Computed values

At the HSE06@PBE level, a neutral missing oxygen atom (site 1 of 6) in trigonal MgO₆Zn₅ (P3m1, #156) (simulation box of 36 atoms) shows a computed largest eigenvalue gap in the neighborhood of the Fermi level of 1.550 eV and a computed electronic gap between occupied and empty levels of 1.550 eV. In the lab, Mg0.25Zn0.75O (alloy, P63mc) shows a band gap of 3.83 eV (film, optical absorption). According to PBE, substitutional manganese on the zinc site (site 2 of 3) in monoclinic ordered Mg₀.₂₅Zn₀.₇₅O (Cm, #8) (1 out of 12) has a computed largest eigenvalue gap in the neighborhood of the Fermi level of 0.456 eV and a computed electronic gap between occupied and empty levels of 0.000 eV. According to PBEsol, MgCdZn2O4 (P1) has a computed largest eigenvalue gap in the neighborhood of the Fermi level of 0.657 eV and a computed electronic gap between occupied and empty levels of 0.657 eV. According to PBEsol, rhombohedral Al₂LaO₆Y (R32, #155) has a computed largest eigenvalue gap in the neighborhood of the Fermi level of 4.586 eV and a computed electronic gap between occupied and empty levels of 4.586 eV. At the PBEsol level, a neutral O vacancy in LiAlO2 (P41212) (32-atom cell) shows a computed largest eigenvalue gap in the neighborhood of the Fermi level of 3.497 eV and a computed electronic gap between occupied and empty levels of 3.497 eV. Measurements on undoped ZrS3 (P21/m) find a band gap of 1.91 eV. At the HSE06 level, V substituting for Zr in ZrS3 (P21/m) (under +2% of biaxial strain in the (001) plane, 25% V) shows a computed largest eigenvalue gap in the neighborhood of the Fermi level of 1.750 eV, a computed electronic gap between occupied and empty levels of 1.750 eV, a net spin magnetic moment per cell of 1 Bohr magnetons and a largest on-site spin moment of 1.528 Bohr magnetons. At the PBE+D3(BJ) level, trigonal ordered GaTe₀.₂₅Se₀.₂₅S₀.₅ (P3m1, #156) shows a computed largest eigenvalue gap in the neighborhood of the Fermi level of 0.374 eV and a computed electronic gap between occupied and empty levels of 0.374 eV. At the SCAN level, monoclinic GeN₄Si₂ (Cc, #9) shows a computed largest eigenvalue gap in the neighborhood of the Fermi level of 3.952 eV and a computed electronic gap between occupied and empty levels of 3.952 eV. At the PBE+D3(BJ) level, a neutral H interstitial in W2Mo2Se7Te (P3m1) (36-atom cell) shows a computed largest eigenvalue gap in the neighborhood of the Fermi level of 0.338 eV and a computed electronic gap between occupied and empty levels of 0.000 eV. At the PBEsol level, a neutral germanium self-interstitial in monoclinic ordered Ge₀.₁Si₀.₉ (Cm, #8) (simulation box of 30 atoms) shows a computed largest eigenvalue gap in the neighborhood of the Fermi level of 0.421 eV and a computed electronic gap between occupied and empty levels of 0.000 eV. According to PBE, a neutral missing cadmium atom (site 1 of 2) in orthorhombic ordered Cd₀.₇₅Zn₀.₂₅Te₀.₅Se₀.₅ (Cmm2, #35) (simulation box of 32 atoms) (remark: doubtful: the moment doesn't fit the electron count, so bands are partly filled on this k-mesh) has a computed largest eigenvalue gap in the neighborhood of the Fermi level of 0.594 eV and a computed electronic gap between occupied and empty levels of 0.000 eV. At the PBE level, Sb substituting for S in a sheet of TiSSe (1 in 12) shows a computed largest eigenvalue gap in the neighborhood of the Fermi level of 0.312 eV and a computed electronic gap between occupied and empty levels of 0.000 eV. At the PBE level, monoclinic ordered Hf₁.₅Zr₁.₅N₂O₃ (Cm, #8) shows a computed largest eigenvalue gap in the neighborhood of the Fermi level of 2.844 eV and a computed electronic gap between occupied and empty levels of 2.844 eV. At the HSE06@PBE level, substitutional carbon on the nitrogen site (next to 1 Ge and 2 Si) in rhombohedral ordered Ge₁.₅Si₁.₅N₄ (R3, #146) (6.25% C doping) (remark: doubtful) shows a computed largest eigenvalue gap in the neighborhood of the Fermi level of 2.214 eV. At the revPBE level, tetragonal ordered Hf₀.₅Zr₀.₅O₂ (I4₁/a, #88) shows a computed largest eigenvalue gap in the neighborhood of the Fermi level of 4.251 eV and a computed electronic gap between occupied and empty levels of 4.251 eV. According to GFN1-xTB (tight binding), orthorhombic As₂B₅P₃ (Imm2, #44) has a computed largest eigenvalue gap in the neighborhood of the Fermi level of 1.712 eV and a computed electronic gap between occupied and empty levels of 1.712 eV. At the PBE level, WMoO6 (P4cc) shows a computed largest eigenvalue gap in the neighborhood of the Fermi level of 0.552 eV and a computed electronic gap between occupied and empty levels of 0.552 eV. According to HSEsol, a neutral C vacancy (4-fold site) in SnSi2C3 (Imm2) (30-atom cell) has a computed largest eigenvalue gap in the neighborhood of the Fermi level of 1.074 eV and a computed electronic gap between occupied and empty levels of 0.910 eV. According to HSE06@PBE, a neutral missing germanium atom (4-fold site) in gamma-trigermanium tetranitride (simulation box of 28 atoms) has a computed largest eigenvalue gap in the neighborhood of the Fermi level of 1.426 eV and a computed electronic gap between occupied and empty levels of 1.171 eV. In the lab, undoped SiC (3C, F-43m) shows a band gap of 2.4 eV (300 K). At the PBE level, B substituting for C in 3C-SiC (F-43m) (1 in 16) shows a computed largest eigenvalue gap in the neighborhood of the Fermi level of 1.069 eV and a computed electronic gap between occupied and empty levels of 0.000 eV. According to B3LYP, a neutral missing oxygen atom (site 1 of 4) in orthorhombic ordered Mg₂Hf₀.₅Ti₀.₅O₄ (P222₁, #17) (simulation box of 28 atoms) has a computed largest eigenvalue gap in the neighborhood of the Fermi level of 3.153 eV and a computed electronic gap between occupied and empty levels of 2.026 eV. At the LDA level, substitutional arsenic on the tellurium site (site 3 of 3) in monoclinic ordered MoS₀.₂₅SeTe₀.₇₅ (Pm, #6) (1 out of 6) shows a computed largest eigenvalue gap in the neighborhood of the Fermi level of 0.360 eV and a computed electronic gap between occupied and empty levels of 0.000 eV. At the PBE+D3(BJ) level, a neutral tin self-interstitial in tetragonal ordered Sn₀.₂Si₀.₈C (I4̄m2, #119) (simulation box of 50 atoms) shows a computed largest eigenvalue gap in the neighborhood of the Fermi level of 0.330 eV and a computed electronic gap between occupied and empty levels of 0.052 eV. Measurements on undoped CuInS2 (chalcopyrite, I-42d) find a band gap of 1.5 eV (298 K). At the HSE06 level, substitutional nickel on the copper site in hexagonal copper indium disulfide (CuInS₂) (P6₃/mmc, #194) (1 out of 8) (remark: doubtful) shows a computed largest eigenvalue gap in the neighborhood of the Fermi level of 1.544 eV. At the HSE06 level, B substituting for C in CO2 (P3121) (1 in 18) shows a computed largest eigenvalue gap in the neighborhood of the Fermi level of 7.886 eV, a computed electronic gap between occupied and empty levels of 0.408 eV, a net spin magnetic moment per cell of 1 Bohr magnetons and a largest on-site spin moment of 0.216 Bohr magnetons. At the LAK level, InGa2AlO6 (R3) shows a computed largest eigenvalue gap in the neighborhood of the Fermi level of 3.699 eV and a computed electronic gap between occupied and empty levels of 3.699 eV. According to SCAN, substitutional indium on the scandium site in trigonal GaN₃Sc₂ (P3̄m1, #164) (1 out of 8) has a computed largest eigenvalue gap in the neighborhood of the Fermi level of 1.560 eV and a computed electronic gap between occupied and empty levels of 1.560 eV. According to PBE+D3(BJ), a neutral selenium antisite on the sulfur site (site 4 of 4) in trigonal S₄Se₂W₃ (P3m1, #156) (simulation box of 36 atoms) has a computed largest eigenvalue gap in the neighborhood of the Fermi level of 0.736 eV and a computed electronic gap between occupied and empty levels of 0.736 eV. At the PBE0@PBE level, CuPt-ordered Ga₀.₅Al₀.₅As shows a computed largest eigenvalue gap in the neighborhood of the Fermi level of 2.200 eV and a computed electronic gap between occupied and empty levels of 2.200 eV. According to HSE06, a neutral missing indium atom (site 1 of 2) in monoclinic Al₂InN₃ (Cm, #8) (simulation box of 36 atoms) has a computed largest eigenvalue gap in the neighborhood of the Fermi level of 0.729 eV, a computed electronic gap between occupied and empty levels of 0.383 eV, a net spin magnetic moment per cell of 3 Bohr magnetons and a largest on-site spin moment of 0.519 Bohr magnetons. According to B3LYP, trigonal CGa₂S (P3m1, #156) (ε_biaxial = +2%, strain plane (0001) in the ordered-cell basis) has a computed largest eigenvalue gap in the neighborhood of the Fermi level of 2.340 eV and a computed electronic gap between occupied and empty levels of 2.340 eV. At the PBE level, substitutional gallium on the silicon site in monoclinic ordered MgGe₀.₅Si₀.₅N₂ (Pc, #7) (1 out of 4) shows a computed largest eigenvalue gap in the neighborhood of the Fermi level of 3.007 eV and a computed electronic gap between occupied and empty levels of 0.000 eV.